Calculations on a thallium substitutional on gallium (site 1 of 2) in InGa3Al2As6 (space group C2, No. 5) (1 in 12) with DFT (r2SCAN) yield an a-axis lattice constant of 12.87 Å, a b of 5.768 Å, a unit-cell parameter c of 8.147 Å, an average distance from the dopant site to its 4 nearest neighbors of 2.662 Å and a relative change in mean atomic volume of 1.193 %.
Calculations on KErTe2 (space group R-3m, No. 166) with PET-OMat-S (machine-learned potential) yield a V/N of 35.6 A^3/atom. In experiments on it, the volume is 34.06 Å³/atom (diffraction).
Calculations on MgRh4In3 (space group I4/mmm, No. 139) with DFT (r2SCAN) yield an a-axis lattice constant of 4.491 Å and a unit-cell parameter c of 12.70 Å.
Calculations on an iron substitutional on nickel (site 2 of 2) in Ni3V2O8 (space group Cmce, No. 64) (1 in 6) with SOGGA11 (remark: doubtful: it includes the strain energy of another functional's geometry) yield a substitution energy E_sub of -0.74 eV.
With HISS, we obtain for an oxygen substitutional on boron in CrB-type NiB (12.5% O) a N(E) within ~0.4 eV of EF of 0.186 states/eV per atom.
Calculations on In14Ga2GeP15 (space group P1, No. 1) with hybrid DFT (HSE06) yield a calculated widest gap in the density of states around EF of 0.876 eV and a calculated E_gap (HOMO-LUMO) of 0.000 eV.
Calculations on a (10-10)-oriented YbZnSn surface (space group P63mc, No. 186) (8.0 Å film) with DFT-PBEsol yield a surface energy of 1.30 J/m².
Calculations on Sc4InBiN2 (space group Amm2, No. 38) with DFT (r2SCAN) yield a V/N of 17.4 A^3/atom.
With DFT-PBEsol, we obtain for a hafnium substitutional on yttrium in Mg4LaY (space group F-43m, No. 216) (1 in 8) a N(E) within ~0.4 eV of EF of 1.062 states/eV per atom.
Calculations on the (100) surface of CsCuF3 (space group P4/mbm) (9.7 Å film) with DFT (r2SCAN) yield an electron affinity χ of 5.70 eV.
Calculations on a potassium substitutional on barium in Ba2IrO4 (space group I4/mmm, No. 139) (1 in 10) with DFT (r2SCAN) yield a substitution energy E_sub of 2.89 eV.
With PET-OMat-S (machine-learned potential), we obtain for a neutral rhodium interstitial in YRhAu2 (space group I4/mmm, No. 139) (36-atom cell, from the pure elements) an E_f of 3.28 eV.